## monoclinic ruthenium monophosphide (RuP) in #12
HSE06 results
volume: 13.3 Å³ per atom

## triclinic MoNbHf₄C₂N₄ in #1
PBEsol results
volume: 11.2 Å³ per atom

## A-type lutetium oxide in #164
HSE06 results
volume: 12.8 Å³ per atom
experiment: Lu2O3 (I213): volume = 13.94 Å³/atom (diffraction)

## Tl3SbAs2Te6 in C2/m
HSE06 results
volume: 31.7 Å³ per atom

## cubic Zn₄Ni₄Co₄ZrHf₃ in #215
PET-OMat-S (machine-learned potential) results
volume: 13.8 Å³ per atom

## tetragonal ytterbium oxybromide (YbOBr) in #129
HSE06+D3(BJ) results
volume: 18.4 Å³ per atom
experiment: volume = 19.84 Å³/atom (diffraction)

## orthorhombic Zr₆C₂O in #58
SevenNet-l3i5 (machine-learned potential) results
volume: 16.7 Å³ per atom

## triclinic Ta₉V₃Nb₂ intermetallic in #1
r2SCAN results
volume: 17.1 Å³ per atom

## tetragonal MgPt₂In intermetallic in #139
PBEsol results
volume: 16.3 Å³ per atom

## Sr2Ag3Au3Ga8 in Immm
PBEsol results
volume: 20.4 Å³ per atom

## NiPd2Sn4 in P1
PBEsol results
volume: 19.3 Å³ per atom

## orthorhombic ordered MgS₀.₅Se₀.₅ in #59
PET-OMAD-S (machine-learned potential) results
volume: 18.8 Å³ per atom

## Pd3In in Pm-3m
PBEsol results
volume: 15.6 Å³ per atom

## Ba2MgAu6Al in R-3m
PBEsol results
volume: 24.5 Å³ per atom

## YbPd3 in Pm-3m
HSE06 results
volume: 17.5 Å³ per atom
experiment: volume = 17.04 Å³/atom (diffraction)

## Zn7S3Te3Se in Cm
Stillinger-Weber (force field) results
volume: 24.0 Å³ per atom